Computed values

Formula & Symmetry & Case & Theory & Remark & Result & measured \\
\hline
rock-salt VH & Fm-3m & - & MACE-MPA-0 (machine-learned potential) & doubtful: the cell is unstable against strain in DFT & compression modulus 190 GPa & - \\
monoclinic Mo$_{2}$NbTaS$_{8}$ & #6 & -3.6% strain along [010], no Poisson relaxation & r2SCAN+D3(BJ) & - & average nearest-neighbour interatomic distance 2.407 Å; d$_{min}$(Ta–first shell) 2.417 Å; maximum distance from Ta to its first-shell neighbors 2.458 Å & - \\
tetragonal TiSiO$_{4}$ & #109 & under 4.5 GPa pressure & GGA-PBEsol & - & theoretical bandgap 1.52 eV & - \\
monoclinic SnZnO$_{3}$ & #12 & biaxially strained by +0.8% in the (100) plane & GGA-PBE & - & maximum distance from Zn to its first-shell neighbors 2.060 Å; relative change in the (100) interplanar spacing -0.917 % & - \\
orthorhombic Pb$_{3}$Si$_{5}$ & #38 & sheared by +2.4% between the [001] and [010] axes & AM05 & - & density of states within about 0.2 eV of the Fermi energy 0.286 states/eV per atom; strain energy 0.961 meV atom⁻¹; shear stress 0.487 GPa & - \\
orthorhombic HfSi & #65 & - & GGA-PBEsol & - & V/N 17.1 A^3/atom & HfSi (Pnma): volume 16.97 Å³/atom (diffraction) \\
MgSiO3 & C2/m & +1% biaxial strain in the (001) plane & rigid-ion Morse (force field) & - & V/N 9.6 A^3/atom & unstrained MgSiO3 (Pbca): volume 10.40 Å³/atom (diffraction) \\
V2S5 & I4/mmm & - & r²SCAN & - & theoretical bandgap 0.00 eV & - \\
Ti4GeSi7 & C2 & - & r²SCAN & - & d$_{min}$(Si–first shell) 2.498 Å; maximum distance from Si to its first-shell neighbors 3.258 Å & - \\
tetragonal TaBiSr$_{2}$O$_{6}$ & #123 & - & GGA-PBE & - & E$_{form}$ -2.31 eV/atom & - \\
cubic ScGe$_{2}$TaS$_{6}$ & #225 & - & GGA-PBEsol & - & E$_{form}$ -0.39 eV/atom & - \\
trigonal GeSi$_{5}$C$_{6}$ & #156 & fixed PbSi$_{5}$C$_{6}$ cell & PBE0@PBE & - & theoretical minimum direct band gap 4.719 eV & - \\
orthorhombic AlYO$_{3}$ & #74 & - & GGA-PBEsol & - & unit-cell parameter a 5.193 Å; lattice parameter b 7.409 Å; c-axis length 5.238 Å; density 5.402 g/cc; average nearest-neighbour interatomic distance 1.955 Å; min. NN distance for Al 1.881 Å & AlYO3 (perovskite, Pnma): density 5.35 g/cm³ (from unit-cell volume) \\
trigonal RbCsCl$_{2}$ & #164 & - & GGA-PBEsol & - & V/N 37.9 A^3/atom & - \\
tetragonal LiNaCl$_{2}$ & #123 & - & TPSS & - & theoretical bandgap 5.72 eV & - \\
Li2TaOsO6 & R3 & - & GGA-PBE & - & unit-cell parameter a 5.170 Å; c-axis length 13.73 Å; density 7.540 g/cc; average nearest-neighbour interatomic distance 1.975 Å; d$_{min}$(Li–first shell) 2.017 Å; maximum distance from Li to its first-shell neighbors 2.019 Å & - \\
trigonal Sn$_{2}$S$_{3}$Se & #156 & biaxially strained by +3% in the (11$\bar{2}$0) plane & GW (G0W0@PBE) & - & theoretical bandgap 1.15 eV & - \\
double perovskite MoFeBa$_{2}$O$_{6}$ & #225 & uniaxial [111] strain of +0.75% & LDA+U & - & net magnetic moment μ 0.40 μB/atom & MoFeBa2O6 (Fm-3m): net moment 0.39 μB/atom (give or take 0.1, with Fe on 1.5% of the Mo sites, at 5 K, by SQUID magnetometry, on a polycrystal) \\
monoclinic In$_{8}$P$_{3}$As$_{5}$ & #6 & biaxially strained by -1% in the (001) plane & r²SCAN & - & unit-cell parameter a 7.310 Å; lattice parameter b 4.223 Å; c-axis length 14.22 Å; density 5.321 g/cc; average nearest-neighbour interatomic distance 2.579 Å; d$_{min}$(As–first shell) 2.606 Å & - \\
orthorhombic MoWO$_{6}$ & #35 & under 6 GPa pressure & PET-OMAD-S (machine-learned potential) & - & V/N 13.5 A^3/atom & - \\
orthorhombic Ni$_{3}$CoSi$_{8}$ & #65 & - & MS2 & - & density of states within about 0.4 eV of the Fermi energy 0.174 states/eV per atom & - \\
simple cubic Sb & - & - & GGA-PBEsol & - & average Fermi velocity 16.09 10⁵ m/s & - \\
trigonal As$_{2}$ScB$_{3}$N$_{6}$ & #156 & - & PBE+D3(BJ) & - & theoretical bandgap 0.00 eV & - \\
monoclinic In$_{3}$PAsSb & #8 & - & GGA-PBE & - & In-site bond length averaged over the 4 nearest neighbours 2.711 Å & - \\
NbSSe & - & sheet, +4.5% uniaxial strain in its plane, at right angles to a shortest lattice vector, other dimensions held & r²SCAN & doubtful & WF 5.81 eV & - \\
Fe3O4 & Fd-3m & +0.8% biaxial strain in the (110) plane & GGA-PBEsol & not the ground state & density 5.840 g/cc; average nearest-neighbour interatomic distance 1.915 Å; d$_{min}$(O–first shell) 1.908 Å; maximum distance from O to its first-shell neighbors 1.935 Å; relative change in the (110) interplanar spacing -1.108 % & unstrained Fe3O4 (Fd-3m): density 5.2 g/cm³ (293 K) \\
rhombohedral Pt$_{2}$Fe$_{7}$La$_{3}$ & #166 & - & GGA-PBE & - & E$_{form}$ -0.15 eV/atom & - \\
tetragonal Al$_{2}$ScLaO$_{6}$ & #121 & - & CHGNet 0.3.0 (machine-learned potential) & - & lowest optical phonon frequency at Γ (imaginary shown as negative) -216.1 cm⁻¹ & - \\
tetragonal SnNbPb$_{2}$O$_{6}$ & #87 & - & r²SCAN & - & E$_{form}$ -1.87 eV/atom & - \\
PtNiGeSi & P4mm & - & GGA-PBE & - & unit-cell parameter a 3.370 Å; c-axis length 5.000 Å; density 10.37 g/cc; average nearest-neighbour interatomic distance 2.462 Å; d$_{min}$(Ge–first shell) 2.487 Å; maximum distance from Ge to its first-shell neighbors 2.514 Å & - \\
rhombohedral CuIr & #166 & - & GGA-PBEsol & without LO-TO splitting & ω$_{max}$(Γ) 266 cm⁻¹ & - \\
cubic AgZr$_{3}$ & #221 & biaxially strained by -1% in the (001) plane & AM05 & - & density of states within about 0.2 eV of the Fermi energy 1.297 states/eV per atom; average Fermi velocity 2.841 10⁵ m/s; strain energy 1.257 meV atom⁻¹; ⟨σ$_{∥}$⟩ (tension positive) -1.097 GPa & - \\